Computed values

| Crystal | Symmetry | System | experiment | Method | Remark | Result |
|---|---|---|---|---|---|---|
| Zr3Sn | Pmmn | - | - | r²SCAN | - | density of states within about 0.4 eV of the Fermi level 0.836 states/eV per atom |
| MnBiO4 (010) surface | Cmmm | film thickness 10.1 Å | - | PET-OMat-S (machine-learned potential) | - | surface energy 0.70 J/m2 |
| La2IrRhAu | Pm | - | - | MACE-MPA-0 (machine-learned potential) | - | elastic Debye temperature 176.3 K |
| Mg3Y3CuGe2 | P-62m | - | - | PET-MAD-S 1.6 (machine-learned potential) | - | lowest optical phonon at the zone centre (negative if imaginary) 123.6 cm⁻¹ |
| KEuPdO3 (100) surface | C2/m | film thickness 6.3 Å | - | HSE | - | largest spin moment on one atom 6.032 μB |
| rutile MgF2 (100) surface | P4_2/mnm | film thickness 13.9 Å | bulk MgF2 (P42/mnm): band gap 12.4 eV (reflectance) | HSE | - | calculated band gap 8.78 eV |
| SrPtAl2Si | I4mm | - | - | HSE | - | calculated band gap 0.00 eV |
| orthorhombic GeS | Pnma | - | formation enthalpy -69 kJ/mol (298 K) | rev-vdW-DF2 | - | formation energy -0.40 eV/atom |
| Ba2OsHO6 | Cm | neutral Vac(O) center (site 4 of 5), supercell size: 30 atoms | - | r²SCAN | not the ground state; doubtful | largest spin moment on one atom 1.180 μB |
| ordered InP0.25As0.75 (010) surface | Pmn2_1 | film thickness 17.1 Å | - | HISS | - | calculated smallest direct gap 1.465 eV |
| ScAl2GaO6 | R3 | Zn(Al) center (site 2 of 2), 1 in every 8 substituted | - | GGA-PBEsol | - | net spin moment of the cell 0.999 μB; largest spin moment on one atom 0.086 μB |
| ordered Mg0.5Hg0.25Zn0.25Se (100) surface | I-42m | film thickness 8.9 Å | - | GGA-PBEsol | - | ionization energy 5.62 eV |